First-principles data

At the PET-MAD-S 1.6 (machine-learned potential) level, SnMoSe4 [P3m1] (remark: doubtful: it includes the strain energy of another functional's geometry) shows an E$_f$ of -0.36 eV per atom.
According to PET-OMat-S (machine-learned potential), ZnHgS$_2$ [P3m1] (-1% equibiaxial strain in (0001)) has a strain energy E$_s$ of 1.401 meV atom⁻¹ and a direction-averaged in-plane stress σ$_{ip}$ (positive for tension) of -0.979 GPa.
At the DFT (PBE) level, Ta$_2$NaKO$_6$ [P4/mmm] shows a volume per atom of 12.8 A^3/atom.
According to DFT (PBE), SrH$_4$As$_2$O$_8$ [P-1] (using the CaH$_4$As$_2$O$_8$ cell parameters) has a mean NN distance of 1.364 angstrom and a mean distance between the strontium site and the 8 closest atoms of 2.604 angstrom.
According to DFT (PBE), MgCdNF [P3m1] has a VRH shear modulus G of 20.86 GPa, a Young's modulus (Voigt–Reuss–Hill average) of 56.79 GPa, a C11 of 99.47 GPa, a C12 of 64.21 GPa, a C13 of 47.29 GPa and a C33 of 99.04 GPa.
According to r2SCAN meta-GGA, SnZrSe$_4$ [Cmmm] (pressurized to 3 GPa) has a distance from Se to its farthest first-shell neighbor of 2.732 angstrom and a volume change of -4.224 %.
According to DFT (PBE), MoTi [Cmmm] (+1% (001) biaxial strain, out-of-plane dimension fixed) has a mean NN distance of 2.683 angstrom, a min. Ti–1NN distance of 2.683 angstrom and a distance from Ti to its farthest first-shell neighbor of 3.210 angstrom.
According to PBE0, InScY$_2$N$_4$ [I-4m2] has a calculated min. direct gap of 2.570 eV.
According to DFT (PBEsol), fluorite-type cobalt disilicide [Fm-3m] (-1% [111] uniaxial strain) has a volume per atom of 12.4 A^3/atom. Measurements on unstrained CoSi2 (Fm-3m) find a volume of 12.87 Å³/atom (diffraction).
At the DFT (PBEsol) level, SnV$_2$Ge [Pmmm] (pressurized to 4 GPa) shows a density of states within about 0.2 eV of the Fermi energy of 0.812 states/eV per atom and a mean Fermi speed of 3.646 10⁵ m/s.
According to DFT (PBEsol), a 2D sheet of GeSc$_2$Te$_4$ has an EA of 4.56 eV.
At the CHGNet 0.3.0+D3(BJ) (machine-learned potential) level, W$_4$S$_3$Se$_5$ [Cm] (-0.75% equibiaxial strain in (100)) shows a strain energy E$_s$ of 1.334 meV atom⁻¹ and a direction-averaged in-plane stress σ$_{ip}$ (positive for tension) of -1.452 GPa.